Calculations on rhombohedral Cl6 Cs1 Sb1 (R-3, rhombohedral) (+1.2% biaxial strain in the (0001) plane) with WC yield a calculated minimum direct energy gap of 2.083 eV. In experiments on unstrained CuAlO2 (rhombohedral, R-3m), a = 2.864, c = 16.95 Å and the density is 5.104 g/cm³ (X-ray). Calculations on delafossite CuAlO2 (R-3m) (-1% biaxial strain in the (11-20) plane) with r2SCAN meta-GGA yield a unit-cell edge length c of 16.80 Å, a theoretical density of 5.213 g/cm3, an average nearest-neighbor distance of 1.857 Å, a shortest Cu–neighbor distance in the first coordination shell of 1.848 Å, a longest Cu–X distance (X = first-shell neighbor) of 1.848 Å and a (11-20) out-of-plane strain of 0.558 %. With DFT (PBEsol), we obtain for monoclinic P2 Pd1 Pt1 Sr2 (Pc, monoclinic) (remark: without LO-TO splitting) a highest optical phonon frequency at Γ of 336 cm-1. With r2SCAN+D3(BJ), we obtain for monoclinic In4 S1 Se5 (Cm, monoclinic) (+2.4% uniaxial strain along [010]) a strain energy per atom of 3.800 meV atom⁻¹ and a uniaxial tensile stress (negative in compression) of 1.949 GPa. With SevenNet-0 (machine-learned potential), we obtain for tetragonal In1 Pt6 Ti1 (P4/mmm, tetragonal) a Hill shear modulus of 48.10 GPa, a Young's modulus (Voigt–Reuss–Hill average) of 134.0 GPa, an elastic modulus C11 of 264.8 GPa, an elastic modulus C12 of 190.2 GPa, an elastic modulus C13 of 179.3 GPa and an elastic modulus C33 of 250.5 GPa. Calculations on tetragonal Au1 In1 Sc2 (P4/mmm, tetragonal) with HISS yield a bulk modulus B_0 of 91 GPa. Calculations on rhombohedral Ca3 S4 Sb2 Te2 (R-3m, rhombohedral) (+1.5% biaxial strain in the (0001) plane) with B1WC yield a calculated electronic band gap of 1.51 eV. Experimentally, O1 Zn1 (P63mc) has a highest zone-centre phonon of 551.7 cm⁻¹ (single crystal, 10 K, inelastic neutron scattering). Calculations on tetragonal O1 Zn1 (P42/mnm, tetragonal) with r2SCAN meta-GGA (remark: without LO-TO splitting) yield a highest optical phonon frequency at Γ of 589 cm-1. Calculations on orthorhombic Pd1 Pt1 (Pmmn, orthorhombic) with HSEsol yield a calculated electronic band gap of 0.00 eV. With r2SCAN meta-GGA, we obtain for monoclinic S3 Se1 Sn1 Ti1 (C2/m, monoclinic) an average nearest-neighbor distance at the 6-coordinate Ti site of 2.497 Å. Calculations on SrPbP (P4/nmm) with DFT-LDA (remark: doubtful: it includes the strain energy of another functional's geometry) yield a formation energy from the elements of -0.70 eV atom⁻¹. Calculations on Hf2PbSiO8 (Cmm2) with r2SCAN meta-GGA (remark: without LO-TO splitting) yield a highest optical phonon frequency at Γ of 802 cm-1. Calculations on tetragonal Al5 Cu4 Ir1 (P4/m, tetragonal) with OFR2 yield a formation energy from the elements of -0.36 eV atom⁻¹. Calculations on tetragonal In1 Rb2 Sr1 (P4/mmm, tetragonal) with PET-OMat-S (machine-learned potential) yield a lowest zone-centre optic mode frequency (negative when imaginary) of 39.31 cm-1. Calculations on monoclinic Hf1 N1 Zn1 Zr1 (C2/m, monoclinic) with HSE06 hybrid DFT yield a calculated electronic band gap of 0.00 eV. With SevenNet-0 (machine-learned potential), we obtain for cubic Fe1 Nb1 V2 (Fm-3m, cubic) a Hill shear modulus of 33.69 GPa, a Young's modulus (Voigt–Reuss–Hill average) of 95.92 GPa, an elastic modulus C11 of 253.8 GPa, an elastic modulus C12 of 187.1 GPa, an elastic modulus C44 of 33.91 GPa and a ν (Hill average) of 0.424.